## Pd2AgRu (space group Fm-3m, No. 225)
PET-OMat-S (machine-learned potential) results
remark: doubtful: the cell is unstable against strain in DFT
elastic constant C11: 118.9 GPa
elastic constant C12: 167.2 GPa
elastic constant C44: 83.49 GPa

## PbGeCO (space group P3m1)
SevenNet-0 (machine-learned potential) results
elastic constant C11: 89.87 GPa
elastic constant C12: 100.6 GPa
elastic constant C13: 16.58 GPa
elastic constant C33: 39.43 GPa
elastic constant C44: 2.72 GPa

## titanium(III) nitride (TiN), lattice fixed to that of InN
MACE-MPA-0 (machine-learned potential) results
elastic constant C11: 13.36 GPa
elastic constant C12: 39.06 GPa
elastic constant C44: 80.21 GPa

## titanium(IV) oxide (TiO2) (space group P42/nmc, No. 137)
PBE results
remark: doubtful: the cell is unstable against strain in DFT
elastic constant C11: 201.7 GPa
elastic constant C12: 366.7 GPa
elastic constant C13: 67.69 GPa
elastic constant C33: 151.4 GPa
elastic constant C44: -136.1 GPa

## GeNi3Si4 (space group R3, No. 146)
MACE-MPA-0 (machine-learned potential) results
elastic constant C11: -84.83 GPa
elastic constant C12: 369.9 GPa
elastic constant C13: 121.5 GPa
elastic constant C33: 168.6 GPa
elastic constant C44: -247.6 GPa

## HgCdSb (space group F-43m, No. 216)
PET-OMat-S (machine-learned potential) results
remark: doubtful: the cell is unstable against strain in DFT
elastic constant C11: 33.85 GPa
elastic constant C12: 46.96 GPa
elastic constant C44: -17.12 GPa

## MoNi2 (space group I4/mmm, No. 139)
PET-OMat-S (machine-learned potential) results
elastic constant C11: 190.3 GPa
elastic constant C12: 287.4 GPa
elastic constant C13: 173.0 GPa
elastic constant C33: 367.3 GPa
elastic constant C44: 113.7 GPa

## K2TeBrF6 (space group Fm-3m, No. 225)
SevenNet-0 (machine-learned potential) results
elastic constant C11: 38.10 GPa
elastic constant C12: 5.23 GPa
elastic constant C44: -6.61 GPa

## V2CSi (space group R-3m)
PET-OMat-S (machine-learned potential) results
elastic constant C11: 283.9 GPa
elastic constant C12: 116.9 GPa
elastic constant C13: 131.4 GPa
elastic constant C33: 326.9 GPa
elastic constant C44: -3.41 GPa

## platinum (Pt)
GFN1-xTB (tight binding) results
elastic constant C11: 198.7 GPa
elastic constant C12: 188.8 GPa
elastic constant C44: -15.31 GPa
observed: C11 = 346.7 GPa (cubic, single crystal), C12 = 250.7 GPa (cubic, single crystal), C44 = 73.4 GPa (single crystal, 300 K, inelastic X-ray scattering)

## InMgBiH6 (space group P3m1, No. 156)
r²SCAN results
remark: doubtful: the cell is unstable against strain in DFT
elastic constant C11: 13.81 GPa
elastic constant C12: 19.13 GPa
elastic constant C13: 2.67 GPa
elastic constant C33: 14.71 GPa
elastic constant C44: 1.40 GPa

## MgPbBi2 (space group P4/mmm, No. 123)
PET-OMat-S (machine-learned potential) results
elastic constant C11: 39.50 GPa
elastic constant C12: 46.71 GPa
elastic constant C13: 33.83 GPa
elastic constant C33: 63.10 GPa
elastic constant C44: 9.28 GPa

## HfNbSe4 (space group P-4m2)
MACE-MPA-0 (machine-learned potential) results
elastic constant C11: 90.40 GPa
elastic constant C12: 88.40 GPa
elastic constant C13: 50.29 GPa
elastic constant C33: 97.48 GPa
elastic constant C44: -41.78 GPa

## ScBN2 (space group P3m1, No. 156)
PET-OMAD-S (machine-learned potential) results
elastic constant C11: -787.8 GPa
elastic constant C12: 1089 GPa
elastic constant C13: 147.6 GPa
elastic constant C33: 366.6 GPa
elastic constant C44: -349.0 GPa

## In2AlN2Sb (space group P3m1, No. 156)
PET-OMat-S (machine-learned potential) results
elastic constant C11: 140.2 GPa
elastic constant C12: 69.96 GPa
elastic constant C13: 19.97 GPa
elastic constant C33: 99.72 GPa
elastic constant C44: -4.34 GPa

## Ba3C (space group P63/mcm, No. 193)
MACE-MPA-0 (machine-learned potential) results
elastic constant C11: 19.45 GPa
elastic constant C12: 6.80 GPa
elastic constant C13: 0.56 GPa
elastic constant C33: 44.74 GPa
elastic constant C44: -0.58 GPa

## ordered K0.5Li0.5TaO3 (space group R3, No. 146)
MACE-MPA-0 (machine-learned potential) results
elastic constant C11: 151.5 GPa
elastic constant C12: 9.11 GPa
elastic constant C13: 33.10 GPa
elastic constant C33: 199.5 GPa
elastic constant C44: -41.07 GPa

## Ca3HfCAs2 (space group P-6m2, No. 187)
MACE-MPA-0 (machine-learned potential) results
elastic constant C11: -176.4 GPa
elastic constant C12: 277.8 GPa
elastic constant C13: 49.32 GPa
elastic constant C33: 60.19 GPa
elastic constant C44: 21.27 GPa

## MgAgCd2 (space group Fm-3m)
PET-OMat-S (machine-learned potential) results
elastic constant C11: 52.56 GPa
elastic constant C12: 61.72 GPa
elastic constant C44: 35.84 GPa

## zirconium(II) hydride (ZrH2) (space group I4/mmm, No. 139), lattice fixed to that of TiH2
PET-OMat-S (machine-learned potential) results
elastic constant C11: 401.0 GPa
elastic constant C12: 281.2 GPa
elastic constant C13: 333.3 GPa
elastic constant C33: 274.9 GPa
elastic constant C44: 6.92 GPa

## Na6NP (space group P-6m2)
PET-MAD-S 1.6 (machine-learned potential) results
elastic constant C11: 36.74 GPa
elastic constant C12: 40.00 GPa
elastic constant C13: 4.82 GPa
elastic constant C33: 83.01 GPa
elastic constant C44: 6.30 GPa

## B2 NbRu (space group Pm-3m)
PBEsol results
remark: doubtful: the cell is unstable against strain in DFT
elastic constant C11: 154.6 GPa
elastic constant C12: 303.9 GPa
elastic constant C44: 75.69 GPa

## MnFeTi2O6 (space group R3, No. 146)
SevenNet-l3i5 (machine-learned potential) results
elastic constant C11: 219.1 GPa
elastic constant C12: 154.7 GPa
elastic constant C13: 92.38 GPa
elastic constant C33: 182.6 GPa
elastic constant C44: 14.67 GPa

## AuCrTe2 (space group P-3m1, No. 164)
MACE-MPA-0 (machine-learned potential) results
remark: not the ground state
elastic constant C11: 90.08 GPa
elastic constant C12: 68.10 GPa
elastic constant C13: 53.55 GPa
elastic constant C33: 89.84 GPa
elastic constant C44: 4.05 GPa

## LaReZn2 (space group P4/mmm)
PET-OMat-S (machine-learned potential) results
elastic constant C11: 103.7 GPa
elastic constant C12: 109.0 GPa
elastic constant C13: 84.12 GPa
elastic constant C33: 144.3 GPa
elastic constant C44: 40.56 GPa

## Au2AgIn (space group P-6m2, No. 187)
SevenNet-l3i5 (machine-learned potential) results
elastic constant C11: 75.74 GPa
elastic constant C12: 75.39 GPa
elastic constant C13: 98.63 GPa
elastic constant C33: 164.3 GPa
elastic constant C44: 22.27 GPa

## aluminum orthoniobate (AlNbO4) (space group P-4m2, No. 115)
MACE-MPA-0 (machine-learned potential) results
remark: doubtful: the cell is unstable against strain in DFT
elastic constant C11: 332.0 GPa
elastic constant C12: 256.9 GPa
elastic constant C13: 78.19 GPa
elastic constant C33: 265.1 GPa
elastic constant C44: -424.8 GPa

## Heusler MnPd2Sb (space group Fm-3m)
SevenNet-l3i5 (machine-learned potential) results
elastic constant C11: 104.0 GPa
elastic constant C12: 121.1 GPa
elastic constant C44: 19.96 GPa

## Li3Cl2Br (space group P-6m2)
MACE-MPA-0 (machine-learned potential) results
remark: doubtful: the cell is unstable against strain in DFT
elastic constant C11: 59.48 GPa
elastic constant C12: 29.89 GPa
elastic constant C13: 9.05 GPa
elastic constant C33: 82.42 GPa
elastic constant C44: -272.9 GPa

## nickel (Ni) (space group Im-3m, No. 229)
MEAM (force field) results
remark: doubtful: the cell is unstable against strain in DFT
elastic constant C11: 91.27 GPa
elastic constant C12: 226.8 GPa
elastic constant C44: 158.6 GPa

## LiInAuSn (space group F-43m, No. 216)
PET-OMat-S (machine-learned potential) results
elastic constant C11: 45.87 GPa
elastic constant C12: 50.76 GPa
elastic constant C44: 3.82 GPa

## LaScTe3 (space group P3m1)
MACE-MPA-0+D3(BJ) (machine-learned potential) results
remark: doubtful: it relaxed to a cell whose proportions differ from the given one's by over 8%
elastic constant C11: 49.15 GPa
elastic constant C12: 39.97 GPa
elastic constant C13: 30.87 GPa
elastic constant C33: 29.41 GPa
elastic constant C44: 9.83 GPa